Formula & Space group & Case & Method & Result & experiment \\
\hline
tetragonal thallium cadmium iodide (Tl$_{4}$CdI$_{6}$) & P4/mnc & - & r2SCAN+D4 & formation energy per atom -0.8 eV per atom & - \\
orthorhombic thallium mercury chloride (TlHgCl$_{3}$) & Pnma & based on the r²SCAN-rVV10 crystal structure & G0W0@r2SCAN & calculated energy gap 4.3 eV & band gap = 2.74 eV (single crystal, 292 K, optical absorption edge) \\
LiLuF4 & I41/a & - & RPBE & elastic stiffness constant C$_{33}$ 134 GPa; elastic stiffness constant C$_{44}$ 33.5 GPa; elastic stiffness constant C$_{66}$ 23.9 GPa & - \\
C15 HoRh$_{2}$ & - & - & OFR2 & formation energy per atom -0.8 eV per atom & - \\
orthorhombic silver tungsten oxide (Ag$_{2}$WO$_{4}$) & Pnn2 & using the r²SCAN-relaxed structure & HLE17 & calculated energy gap 2.4 eV & optical gap = 3.22 eV (at an unstated temperature, on a commercial sample) \\
monoclinic Ag$_{3}$O$_{4}$V & - & using the r²SCAN-relaxed structure & an optimally tuned hybrid with spin-orbit coupling & calculated smallest valence-to-conduction band separation at the same k-point 3.36 eV & - \\
hexagonal scandium germanide (Sc$_{5}$Ge$_{3}$) & P6$_{3}$/mcm & - & vdW-DF3-opt2 & formation energy per atom -0.9 eV per atom & - \\
tetragonal Mn2B & I4/mcm & - & rVV10 & formation energy per atom -0.4 eV per atom & formation enthalpy = -91.6 kJ/mol (tetragonal, 298 K) \\
C14 Os$_{2}$Y & P6$_{3}$/mmc & - & r2SCAN+D4 & formation energy per atom -0.3 eV per atom & formation enthalpy = -74.4 kJ/mol (powder, direct synthesis calorimetry at 1473 K) \\
celestine (SrSO4) & Pnma & - & hybrid DFT (HSE06) & cell parameter a 8.378 Å; lattice parameter b 5.413 Å & a = 8.377, b = 5.35, c = 6.873 Å (diffraction, on the paper's own axes) \\
ZnMn2O4 & I41/amd & - & DFT (PBE) & calculated smallest valence-to-conduction band separation at the same k-point 1.03 eV & band gap = 1.7 eV (spinel, p-type) \\
gamma′-AlNi$_{3}$ & - & - & PBE0 & bulk modulus K 186 GPa & bulk modulus = 165 GPa (powder, energy-dispersive XRD in diamond anvil cell) \\
rhodochrosite (MnCO₃) & R3̄c & - & HSEsol & bulk modulus K 116 GPa & bulk modulus = 107 GPa \\
CsYHgSe3 & Cmcm & - & DFT (r2SCAN) & mean atomic volume 32 Å^3/atom & volume = 30.65 Å³/atom (153 K, diffraction) \\
antifluorite Mg$_{2}$Sn & Fm-3m & - & optB86b-vdW & mean atomic volume 26 Å^3/atom & volume = 25.80 Å³/atom (diffraction) \\
tongbaite (C$_{2}$Cr$_{3}$) & - & - & OFR2 & bulk modulus K 334 GPa & bulk modulus = 319 GPa (polycrystal, ultrasonic interferometry) \\